DFT results

1. defect chalcopyrite zinc indium telluride: r²SCAN average volume per atom 34.4 Å^3/atom
2. C4H6S6 (space group C2, #5): r2SCAN+D4 average volume per atom 16.2 Å^3/atom
3. LaCl3 (lanthanum chloride) (space group Pm-3m, #221): PBE average volume per atom 22.8 Å^3/atom
4. SrO3 (space group Aea2, #41): r²SCAN average volume per atom 14.2 Å^3/atom
5. CrB-type ThCo: PBE average volume per atom 20.7 Å^3/atom; vs measured: volume 21.16 Å³/atom (diffraction)
6. Hg2SbTe (space group C2/m): r²SCAN average volume per atom 36.5 Å^3/atom
7. Zr5B4Cl (space group P3m1, #156): PBE average volume per atom 15.6 Å^3/atom
8. MgNi11 (space group P-3m1, #164): r²SCAN average volume per atom 10.9 Å^3/atom
9. Li8Sr (space group Fm-3m, #225): r²SCAN average volume per atom 25.6 Å^3/atom
10. FeVMoO7 (space group R3, #146): r²SCAN average volume per atom 17.4 Å^3/atom; vs measured: FeVMoO7 (P-1): volume 14.30 Å³/atom (153 K, diffraction)
11. Cs2AsF5 (space group Cm, #8): r²SCAN average volume per atom 20.5 Å^3/atom
12. LiFe(PO4)(OH) (lithium iron hydroxyphosphate) (space group P-1, #2): r2SCAN+U average volume per atom 9.7 Å^3/atom; vs measured: volume 9.72 Å³/atom (diffraction)